Computed values

Ag; PBE; lattice constant a: 4.144 Å; density: 10.06 g/cm³; mean distance to the nearest neighbour: 2.931 Å; shortest distance from Ag to its first shell of neighbours: 2.931 Å; longest distance from Ag to its first shell of neighbours: 2.931 Å; vs experiment: a = 4.08 Å (photographic X-ray diffraction), density 10.5 g/cm³ (bulk)